At the SevenNet-l3i5 (machine-learned potential) level, Ca6As2ICl2Br3 in Pmm2 shows a heat of formation of -1.84 eV atom⁻¹.
According to PBEsol, Sc2InN3 in P21/m has a heat of formation of -1.32 eV atom⁻¹.
According to rev-vdW-DF2, In3GaTe4 in P-1 (remark: doubtful: it includes the strain energy of another functional's geometry) has a heat of formation of -0.27 eV atom⁻¹.
According to PBE, GeSiN<sub>2</sub>O in Cm has a heat of formation of -0.97 eV atom⁻¹.
According to r2SCAN, HfZr5CN5 in Cm has a heat of formation of -1.87 eV atom⁻¹.
At the rVV10 level, InGaSSe in P-6m2 shows a heat of formation of -0.58 eV atom⁻¹.
At the PBE level, Pt<sub>2</sub>GeSi in Pmc2<sub>1</sub> shows a heat of formation of -0.55 eV atom⁻¹.
According to PET-OMat-S (machine-learned potential), CuCrTe2 in P-4m2 (remark: doubtful: it includes the strain energy of another functional's geometry) has a heat of formation of -0.07 eV atom⁻¹.
According to PBEsol, Cd<sub>3</sub>HgTe<sub>4</sub> in Cm has a heat of formation of -0.30 eV atom⁻¹.
According to SevenNet-l3i5 (machine-learned potential), CoCu in P-6m2 has a heat of formation of 0.12 eV atom⁻¹.
At the r2SCAN level, Pb<sub>5</sub>S<sub>4</sub>Se in Immm (remark: doubtful: it includes the strain energy of another functional's geometry) shows a heat of formation of -0.69 eV atom⁻¹.
According to PBEsol, Au<sub>2</sub>PbP<sub>2</sub> in Cmcm has a heat of formation of -0.15 eV atom⁻¹.
At the PBEsol level, D022 NbPd<sub>3</sub> in I4/mmm shows a heat of formation of -0.47 eV atom⁻¹.
According to PBEsol, CdMg<sub>3</sub>O<sub>4</sub> in Amm2 has a heat of formation of -2.24 eV atom⁻¹.
At the LDA level, TaWO<sub>4</sub> in Cmmm (remark: doubtful: it includes the strain energy of another functional's geometry) shows a heat of formation of -2.61 eV atom⁻¹.
At the PET-MAD-S 1.6 (machine-learned potential) level, TiNbCN in C2/m shows a heat of formation of -1.27 eV atom⁻¹.
At the PET-OMAD-S+D3(BJ) (machine-learned potential) level, Cd<sub>2</sub>P<sub>3</sub>I in C2/c shows a heat of formation of -0.30 eV atom⁻¹.
At the PET-OMat-S (machine-learned potential) level, W<sub>3</sub>Ni in Pm-3m shows a heat of formation of 0.18 eV atom⁻¹.
According to PBEsol, BiOBr in Pnma has a heat of formation of -1.16 eV atom⁻¹. As measured, BiOBr (P4/nmm) has a formation enthalpy of -297 kJ/mol.
At the PBEsol level, Sn<sub>3</sub>SeTe<sub>2</sub> in P-3m1 shows a heat of formation of -0.34 eV atom⁻¹.
At the rVV10 level, a sheet of SnGeS2 in Pmc21 (1 layer) shows a heat of formation of -0.37 eV atom⁻¹.
At the PBEsol level, δ′-Ti<sub>2</sub>N shows a heat of formation of -1.47 eV atom⁻¹. Measurements on Ti2N (P42/mnm) find a formation enthalpy of -397.4 kJ/mol, or -1.373 eV/atom (handbook value quoted as experimental).
According to PBEsol, GeSc<sub>2</sub>Te<sub>4</sub> in I-4m2 has a heat of formation of -0.82 eV atom⁻¹.
According to PET-OMAD-S (machine-learned potential), Ta3Ti in Fm-3m has a heat of formation of 0.03 eV atom⁻¹.